DFT results

According to DFT (LDA), a substitutional strontium impurity at the barium site (Sr_Ba) (14-fold site) in SnGa5Ba5 (P-6m2) (substitution level 1/15) (remark: doubtful: it includes the strain energy of another functional's geometry) has a substitution energy of 0.1 eV.

According to PET-OMat-S (machine-learned potential), the (11-20) surface of Ti2Mo3 (R-3m) (6.6 Å film) has a surface energy γ of 2.3 J/m2.

According to mBEEF, a neutral tantalum vacancy (V_Ta) in TaTi3C2N2 (R-3m) (relative to the pure elements, supercell of 32 atoms) (remark: doubtful: it includes the strain energy of another functional's geometry) has a formation enthalpy of 5.1 eV.

According to DFT-r2SCAN, Ni7Zr4Ge6 (Im-3m) has a DOS within ~0.4 eV of EF of 0.758 states/eV per atom.

At the DFT-r2SCAN level, Ga substituting for Hg in Cd3HgS4 (P-43m) (1 in 4) shows an a of 5.885 Å, an average nearest-neighbor distance at the 4-coordinate dopant site of 2.324 Å and a ΔV_atom/V_atom of -0.575 %.

At the DFT-HSE06 level, a substitutional magnesium impurity at the calcium site (Mg_Ca) in K2NiF4-type Ca2SiO4 (substitution level 1/10) (remark: doubtful: it includes the strain energy of another functional's geometry) shows a substitution energy of 1.9 eV.

According to GAM, a substitutional tantalum impurity at the hafnium site (Ta_Hf) in HfBiCuS4 (Imma) (substitution level 1/4) (remark: doubtful) has a total spin magnetic moment of the cell of 0.123 μ_B and a largest local magnetic moment (spin contribution) of 0.094 μ_B.

According to DFT-PBEsol, a substitutional oxygen impurity at the nitrogen site (O_N) in TaYN2 (R-3m) (substitution level 1/14) has a substitution energy of -1.5 eV.

At the DFT-HSE06 level, a (100) slab of Pt2LaMg2 (I4/mmm) (film 10.2 angstroms in thickness) shows a calculated bandgap of 0.0 eV.

According to DFT (LDA), Ir3Co4 (P-1) has a net magnetization of 0.5 Bohr magnetons per atom.

At the DFT-PBEsol level, a (0001) slab of SnCu3 (P6_3/mmc) (film 6.4 angstroms in thickness) shows a calculated bandgap of 0.0 eV. Measurements on bulk SnCu3 (Cmcm) find a band gap of 0 eV (metallic, no gap).

At the DFT-HSE06 level, the (100) surface of CdHg4Se3Te2 (Imm2) (6.7 Å film) shows a calculated smallest direct gap of 1.243 eV.

At the DFT-PBEsol level, a substitutional germanium impurity at the phosphorus site (Ge_P) (site 2 of 6) in Mo3WP6As2 (Cm) (substitution level 1/18) shows a DOS within ~0.4 eV of EF of 0.226 states/eV per atom.

At the DFT-HSE06 level, a (10-11) thin film of Sn4Pd2Ir (~11 Å thick, indexed on the ordered crystal's axes, outermost Sn replaced by Ga) shows an E_vac − EF of 4.3 eV.

At the DFT (LDA) level, the (111) surface of PdIn2 (Fm-3m) (14.7 Å film) shows a DOS within ~0.2 eV of EF of 0.413 states/eV per atom.

At the HSEsol level, Al2InY5 (Fmmm) shows a DOS within ~0.4 eV of EF of 0.698 states/eV per atom.

At the SG4 level, a (100) slab of Sn2Ag3Au4 (C2/m) (film 13.1 angstroms in thickness) (remark: doubtful: it includes the strain energy of another functional's geometry) shows a surface energy γ of 0.9 J/m2.

At the optPBE-vdW level, a (010) slab of Mn6Ta5Hf (Cmmm) (film 19.4 angstroms in thickness) shows a net magnetization of 0.1 Bohr magnetons per atom.

According to HISS, a (010) slab of AlCu4WTi2 (P2_1/m) (film 8.4 angstroms in thickness) has an E_vac − EF of 3.7 eV.

According to rev-vdW-DF2, a (100) slab of RhRuCaC2 (I-4m2) (film 3.7 angstroms in thickness) (remark: doubtful) has an E_vac − EF of 5.0 eV.

At the BLYP level, the (11-20) surface of HfV3C4 (R-3m) (4.5 Å film) shows a DOS within ~0.2 eV of EF of 0.611 states/eV per atom.

According to GLLB-SC, HgMg4SeTe4 (I-4) has a CBM effective mass of 0.24 m_0.

According to DFT-PBEsol, a neutral nitrogen interstitial (N_i) in AgLa4Mg3 (P4/mmm) (periodic cell with 32 atoms) has a DOS within ~0.4 eV of EF of 0.965 states/eV per atom.

At the DFT-r2SCAN level, CdLi4N2 (C2/m) shows a strong optical absorption onset E_onset at 10 μm⁻¹ of 2.247 eV, a reflectance at 589 nm of 28.46 %, an optical constant n at 589 nm of 3.268, an extinction coefficient at 589 nm of 0.239, an optical constant n at 193 nm of 1.401 and an extinction coefficient at 193 nm of 1.114.

According to DFT-r2SCAN, VTaSi (P-62m) has a B0 of 207 GPa.

According to PBEsol+SOC, Co2Np (Fd-3m) (remark: doubtful) has a DOS within ~0.4 eV of EF of 2.320 states/eV per atom and a largest local magnetic moment (spin contribution) of 0.044 μ_B. Measurements on it find an ordered moment of 0.5 μB (cubic Laves phase (MgCu2 type), for Np, neutron diffraction or Mössbauer).

According to DFT-r2SCAN, P substituting for O (site 1 of 2) in Rh2O3(II)-type Fe2O3 (Pbcn) (1 in 24) (remark: doubtful: the run may have ended in a false, metastable or unconverged electronic or spin state) has a total spin magnetic moment of the cell of 65 μ_B.

At the DFT-r2SCAN level, a (110) thin film of Pd2ZrLa (~7 Å thick, indexed on the ordered crystal's axes, outermost La replaced by Sc) (remark: doubtful) shows a DOS within ~0.2 eV of EF of 0.808 states/eV per atom.

At the DFT (LDA) level, neutral silicon on the zirconium site (Si_Zr) in Al2Zr2Si2C5 (R-3m) (periodic cell with 33 atoms) shows a DOS within ~0.4 eV of EF of 0.154 states/eV per atom.

At the optB86b-vdW level, ordered CdS0.2Se0.8 (I-4m2) (remark: doubtful: it includes the strain energy of another functional's geometry) shows a formation energy per atom of -0.6 eV/atom.

At the DFT-r2SCAN level, LaMnGe (P4/nmm) shows a DOS within ~0.4 eV of EF of 0.592 states/eV per atom, a spin polarisation near the Fermi level of -45.96 % and a largest local magnetic moment (spin contribution) of 4.042 μ_B. Experiment gives it an ordered moment of 3.58 μB (for Mn, 2 K, neutron powder diffraction).

According to TM, a substitutional titanium impurity at the zirconium site (Ti_Zr) in AgZrHf (I4mm) (substitution level 1/9) has a DOS within ~0.4 eV of EF of 0.592 states/eV per atom.